According to r2SCAN meta-GGA, Be1 O4 Y2 (space group Pnma) has an average volume per atom of 13.0 Å^3/atom. When it is measured, the volume is 12.98 Å³/atom (diffraction).

At the r2SCAN meta-GGA level, As2 Ni4 Sb2 Zr3 (space group I-42m) shows an average volume per atom of 18.8 Å^3/atom.

At the r2SCAN meta-GGA level, Pd3 Pt1 Se4 (space group P42/m) shows an average volume per atom of 20.1 Å^3/atom.

At the r2SCAN meta-GGA level, Ir1 Ni1 Pt1 Ru1 (space group P4mm) shows an average volume per atom of 13.4 Å^3/atom.

At the r2SCAN+rVV10 level, Ag3 Ba2 Bi4 In1 (space group P-4m2) shows an average volume per atom of 30.2 Å^3/atom.

According to r2SCAN+U, B2 Ni1 O6 Pd1 (space group R-3) has an average volume per atom of 9.0 Å^3/atom.

At the r2SCAN+U level, Ag6 Cu3 F14 (space group P1) shows an average volume per atom of 13.6 Å^3/atom.

According to r2SCAN meta-GGA, In1 Mg2 Pd3 Y3 (space group Amm2) has an average volume per atom of 21.7 Å^3/atom.

According to r2SCAN+rVV10, Cl8 Re2 S1 (space group C2/m) has an average volume per atom of 26.8 Å^3/atom.

According to r2SCAN meta-GGA, Dy6 O12 Se1 (space group R-3) has an average volume per atom of 13.1 Å^3/atom.

According to r2SCAN meta-GGA, Al1 Be1 F5 (space group C2/c) has an average volume per atom of 10.7 Å^3/atom.

At the r2SCAN+rVV10 level, La4 Si1 Sn1 Te2 (space group P2/m) shows an average volume per atom of 33.7 Å^3/atom.